First-principles data

In the lab, AlCo (Pm-3m) shows a bulk modulus of 162 GPa. beta-AlCo was studied in PBE0, where its bulk modulus B0 equals 125 GPa.
Experimentally, F4MgSr (P21) has a volume of 13.31 Å³/atom (298 K, diffraction). F4MgSr (space group P21, no. 4) was studied in revTPSS, where its volume equals 13.5 Å^3/atom.
In the lab, FNa (Fm-3m) shows a formation enthalpy of -573.6 kJ/mol, or -2.972 eV/atom (villiaumite, 298 K). Within BLYP, villiaumite (FNa) is found to have a formation energy per atom of -2.85 eV per atom.
Experimentally, V5O9 (P-1) has a volume of 9.99 Å³/atom (diffraction). Within GGA-PBEsol, Magnéli phase V5O9 (space group P-1) is found to have a volume of 9.8 Å^3/atom.
Measurements on SSn (Pnma) find a volume of 24.19 Å³/atom (diffraction). alpha-SSn (space group Pnma, no. 62) was studied in BLYP, where its volume equals 32.8 Å^3/atom.
Within r2SCANh, Al2Mg3O12Si3 (space group Ia-3d, no. 230) is found to have a highest Γ-point phonon frequency including LO-TO splitting of 1083 1/cm.
Within r2SCANh, Li2GeO3 (space group Cmc21) is found to have a highest Γ-point phonon frequency including LO-TO splitting of 919 1/cm.
Within r2SCAN+rVV10, C15 Laves phase CeIr2 is found to have a formation energy per atom of -0.80 eV per atom.
In the lab, HoVO4 (I41/amd) shows a = 7.122, c = 6.289 Å (tetragonal zircon type, 300 K, powder XRD). HoVO4 (space group I41/amd) was studied in GGA-PBEsol, where its cell length a equals 7.077 Å and its lattice parameter c equals 6.210 Å.
LiNiO4P (space group Pnma, no. 62) was studied in B3LYP, where its formation energy per atom equals -2.25 eV per atom.
Within vdW-DF-cx, CrGe2LiO6 pyroxene is found to have a bulk modulus B0 of 109 GPa.
zircon-type EuO4V was studied in rev-vdW-DF2, where its spin moment per Eu atom equals 6.01 μB.
Experimentally, H3O6RbSe2 (P212121) has a volume of 13.74 Å³/atom (diffraction). Within B3LYP, H3O6RbSe2 (space group P212121, no. 19) is found to have a volume of 15.4 Å^3/atom.
Experiment gives CsSbSe2 (P21/c) a volume of 35.65 Å³/atom (diffraction). CsSbSe2 (space group P21/c, no. 14) was studied in r2SCAN+D4, where its volume equals 36.0 Å^3/atom.
When O3W (P21/c) is measured, the volume is 13.24 Å³/atom (diffraction). gamma-O3W was studied in r2SCAN+D4, where its volume equals 13.1 Å^3/atom.
In the lab, F2Ni (P42/mnm) shows a band gap of 9.0 eV. Within rVV10, rutile F2Ni (space group P42/mnm, no. 136) is found to have a calculated band gap of 1.49 eV.